Simulation summary

Compound & Symmetry & System & Theory & Remark & Result & observed \\
\hline
HCaOCl & P6$_3$mc & phosphorus on the oxygen site, 25% P & DFT (PBEsol) & doubtful & total magnetization of the cell 0.467 μ_B; maximum local spin moment 0.164 μ_B & - \\
Hf$_2$CN & R-3m & sulfur on the nitrogen site, 1 in 7 & DFT (PBE) & - & D(E) averaged from about 0.4 eV below to about 0.4 eV above E$_F$ 0.244 states/eV per atom & - \\
tungsten disulfide & P6$_3$/mmc & nanosheet, 1 layer & DFT (LDA) & - & E$_{vac}$ − E$_{CBM}$ 4.1 eV & WS2 (R3m): electron affinity = 3.62 eV (film, 1 layer, inverse photoemission with UPS) \\
Zn$_2$STe & R3m & (11-20)-oriented surface, 4.0 Å film & DFT (PBEsol) & - & γ$_{surf}$ 0.2 J/m2 & - \\